{"compound": "orthorhombic Bi2 Ga4 O9", "space_group": "#55", "method": "MS2", "theoretical minimum direct band gap [eV]": 3.07, "experiment": "band gap = 2.75 eV (powder)"}
{"compound": "Ce3Ga3Ge2O10S3", "space_group": "P-62c", "method": "vdW-DF2", "cell length a [Å]": 10.417, "cell parameter along the c axis [Å]": 7.582}
{"compound": "Na2ZnGe2Se6", "space_group": "I4/mcm", "method": "PBE+D3", "cell volume per atom [Å³ per atom]": 24.9, "experiment": "volume = 25.62 Å³/atom (293 K, diffraction)"}
{"compound": "rhombohedral Fe2 O4 Yb1", "space_group": "#166", "method": "r2SCAN0", "heat of formation [eV/atom]": -2.57}
{"compound": "CdCl2-type NiCl2", "method": "PBE0", "electronic part of the relative permittivity (εel)": 3.09}
{"compound": "brucite Mg(OH)2", "method": "optB86b-vdW", "cell length a [Å]": 3.163, "cell parameter along the c axis [Å]": 4.667, "experiment": "a = 3.147, c = 4.769 Å (brucite)"}
{"compound": "alpha-Ta5Si3", "space_group": "#140", "method": "r2SCAN+rVV10", "cell length a [Å]": 6.515, "cell parameter along the c axis [Å]": 11.828, "experiment": "a = 6.516 Å (T2, tetragonal)"}
{"compound": "red bronze KMo3O9", "method": "MS2", "total magnetic moment per atom [μB per atom]": 0.00}
{"compound": "gamma TiAl", "method": "HSEsol", "remark": "in its own antiferromagnetic order", "total magnetic moment per atom [μB per atom]": 0.00}
{"compound": "triclinic In2 O16 Rb2 Te6", "space_group": "#2", "method": "BEEF-vdW", "cell length a [Å]": 5.876, "cell length b [Å]": 7.824, "cell parameter along the c axis [Å]": 11.383, "unit cell angle ∠(b, c) [degrees]": 80.02, "β angle [degrees]": 89.41, "lattice angle γ [degrees]": 70.43}
{"compound": "orthoferrite TmFeO3", "method": "DFT-PBE", "low-frequency dielectric constant": 53.9}
{"compound": "malayaite (CaSnSiO5)", "method": "DFT-r2SCAN", "binding energy per atom relative to free atoms [eV/atom]": 5.75}
{"compound": "zinc-blende AlP", "space_group": "#216", "method": "DFT-PBE", "cell volume per atom [Å³ per atom]": 20.9}
{"compound": "O'3-NaNiO2", "space_group": "C2/m", "method": "r2SCAN+D4", "cell length a [Å]": 5.320, "cell length b [Å]": 2.818, "cell parameter along the c axis [Å]": 5.532, "β angle [degrees]": 110.84, "experiment": "a = 5.321, b = 2.844, c = 5.582 Å (powder diffraction, on the paper's own axes)"}
{"compound": "NbMn2", "space_group": "P63/mmc", "method": "DFT-r2SCAN", "m_spin(Mn) [μ_B]": 3.00}
{"compound": "LiGaO2", "space_group": "Pna21", "method": "HSE06+D3", "electronic part of the relative permittivity (εel)": 2.99, "experiment": "electronic permittivity = 2.93 (along b, by spectroscopic ellipsometry)"}
{"compound": "Ba3ZnSb2O9", "space_group": "P63/mmc", "system": "on the r2SCAN+D4 structure", "method": "DFT-r2SCAN", "remark": "of the electrons alone, at long wavelengths", "refractive index": 1.99, "Δn": 0.0313}
{"compound": "monoclinic Mn3 S12 Sb4 Sm2", "space_group": "#12", "method": "rev-vdW-DF2", "heat of formation [eV/atom]": -0.85}
{"compound": "CaCu5-type LaNi5", "space_group": "#191", "method": "r2SCAN0", "cell volume per atom [Å³ per atom]": 14.7, "experiment": "volume = 14.42 Å³/atom (diffraction)"}
{"compound": "rhombohedral Bi2 Mn1 Te4", "space_group": "#166", "method": "DFT (LDA)", "heat of formation [eV/atom]": -0.06}
{"compound": "CsCl-type LaAg", "space_group": "#221", "method": "DFT-PBEsol", "C33 [GPa]": 68.0, "C44 [GPa]": 23.9, "C66 [GPa]": 23.9, "experiment": "C44 = 20.9 GPa (270 K, elastic constant measurement)"}
{"compound": "CeRu2Si2", "space_group": "I4/mmm", "method": "SCAN", "cell length a [Å]": 4.180, "cell parameter along the c axis [Å]": 9.630, "experiment": "a = 4.197, c = 9.797 Å (body-centred tetragonal ThCr2Si2 type, diffraction)"}
{"compound": "tetragonal SrMoO4", "method": "DFT-HSE06", "theoretical Eg [eV]": 5.41}
{"compound": "alpha-Mg3Bi2", "space_group": "P-3m1", "method": "r2SCAN+D4", "C33 [GPa]": 79.9, "C44 [GPa]": 15.7, "C66 [GPa]": 18.1}